Calculated properties

1. In$_{2}$GaAlO$_{6}$ (indium gallium aluminum oxide) (P$\bar{6}$m2, no. 187), neutral Li$_\text{i}$ center, 30-atom cell, from the pure elements: DFT-LDA (remark: doubtful: it includes the strain energy of another functional's geometry) defect formation energy -0.2 eV
2. rhombohedral MoS$_{2}$, nanosheet, 3 layers: RPBE (remark: doubtful) ionization potential 5.1 eV [experimental value: MoS2 (2H monolayer, P63/mmc): ionisation energy 6.02 eV (monolayer, UPS)]
3. AlSb (F-43m), (110) surface, 13.1 Å film: DFT (PBEsol) computed band gap 0.6 eV [experimental value: bulk AlSb (sphalerite, F-43m): band gap 1.6 eV (298 K)]
4. (110)-oriented zinc-blende CdSe surface, 8.6 Å film: DFT (PBEsol) mean distance to the nearest neighbour 2.590 Å, distance between the film's outermost nuclei 6.904 Å, shortest distance between two atoms 2.584 Å
5. (111)-oriented intermetallic Ag$_{3}$Zn surface (Pm$\bar{3}$m, no. 221), 6.9 Å film: PET-MAD-S 1.6 (machine-learned potential) surface energy 0.9 J/m²
6. CuZnO$_{2}$ (copper zinc oxide) (P3m1, no. 156), F$_\text{O}$ center (site 3 of 6), 1 in 18: r2SCAN+D3(BJ)-ATM density of states within about 0.4 eV of the Fermi level 0.639 states/eV per atom
7. ZrO$_{2}$ (zirconium oxide), (100)-oriented film, about 8 Å thick, with Se for the outermost O: DFT (PBEsol) (remark: doubtful: the cells may differ in a second way, such as a distortion that only some of them made, so their differences needn't come from the stated change) electron affinity 4.6 eV
8. Na$_{2}$Te (sodium telluride), (110)-oriented film, about 8 Å thick, with Ag for the outermost Na: DFT (PBE) computed smallest direct gap 0.431 eV